Calculated properties

BN (space group F-43m), -1.5% uniaxial strain along [111] by CHGNet 0.3.0 (machine-learned potential) => average volume per atom 6 Å3/atom [experiment: unstrained BN (F-43m): volume 5.91 Å³/atom (diffraction)]
NiK₂O₂ (space group I4/mmm) by MACE-MPA-0 (machine-learned potential) => second-order elastic constant C44 18.33 GPa, Hill-averaged Poisson ratio 0.264, v_L (polycrystal) 4.965 km s⁻¹, polycrystalline shear wave velocity 2.812 km s⁻¹, θ_D from the mean sound velocity 335.8 K
NbCrCSi (space group R3m), +1% (0001) biaxial strain by DFT-PBEsol => density of electronic states g(E) within roughly 0.2 eV on either side of the Fermi level 0.919 states/eV per atom, mean Fermi speed 2.566 10⁵ m/s, near-E_F spin polarization -9.48 %, largest on-site spin moment 0.379 μB, E_strained − E_unstrained 2.099 meV atom⁻¹, mean in-plane stress σ_∥ (positive = tensile) 2.828 GPa
TaPb₂RuO₆ (space group Fm-3m) by DFT-PBE (remark: without LO-TO splitting) => highest Γ-point phonon frequency 778 cm⁻¹
InBN₂ (space group R3m) by DFT-PBE => a-axis length 3.091 Å, c-axis lattice parameter 15.61 Å, mass per unit volume 5.923 g/cm^3, ⟨d_NN⟩ 1.713 Å, min. In–1NN distance 2.086 Å, distance from In to its farthest first-shell neighbor 2.137 Å
LiRu4Co3O12 (space group Im-3) by PBE+U => E_form -1.4 eV/atom
zinc-blende AlAs (space group F-43m), +4.5% shear strain between [001] and [110] by DFT-PBE => lowest zone-center optical phonon frequency (negative if imaginary) 339.3 cm⁻¹, ε_∞ (isotropic average) 9.598 [experiment: unstrained AlAs (zincblende, F-43m): electronic permittivity 8.16]
dinickel boride (Ni₂B) (space group I4/mcm), +1% (110) biaxial strain by DFT-PBE => average volume per atom 9 Å3/atom [experiment: unstrained Ni2B (I4/mcm): volume 8.82 Å³/atom (diffraction)]
cubic thallium(I) bromide (space group Pm-3m) by PBE0 => calculated energy gap 3.3 eV [experiment: band gap 2.66 eV (CsCl structure, 4.2 K, indirect, X6+ to R6-)]
In₂GeSiO₇ (space group Cm) by DFT-PBEsol => E_form -2.0 eV/atom
AlFe₂Cr (space group Fm-3m) by DFT-PBEsol => net spin moment 0.2 Bohr magnetons per atom [experiment: saturation moment per atom 0.417 μB (L21, 4.2 K)]
V12AlSn3 (space group Pmmm), at 20 GPa by WC => density of electronic states g(E) within roughly 0.4 eV on either side of the Fermi level 1.179 states/eV per atom
lithium gallate (LiGaO₂) (space group P4/mmm), +1.6% uniaxial deformation along [001] by SevenNet-l3i5+D3(BJ) (machine-learned potential) => average volume per atom 8 Å3/atom [experiment: unstrained LiGaO2 (Pna21): volume 10.75 Å³/atom (diffraction)]
TiPtSi (space group Pnma), +2.4% biaxial strain in the (100) plane by DFT-PBE => average volume per atom 15 Å3/atom
indium nitride (InN) (space group F-43m), +1.5% uniaxial deformation along [110] by DFT-PBEsol => mass per unit volume 6.857 g/cm^3, ⟨d_NN⟩ 2.162 Å, min. In–1NN distance 2.162 Å, distance from In to its farthest first-shell neighbor 2.166 Å, average lateral strain -0.492 % [experiment: unstrained InN (cubic, F-43m): density 6.97 g/cm³ (X-ray)]
ZrHf₃O₈ (space group P-42m), +0.8% (001) biaxial strain by DFT-PBE => out-of-plane strain ε_⊥ for the (001) orientation -0.308 %